crystal & space group & functional & volume per atom [Å³/atom] & experiment \\
\hline
C54 TiSi2 & Fddd & r2SCAN meta-GGA & 14 & volume = 14.14 Å³/atom (diffraction) \\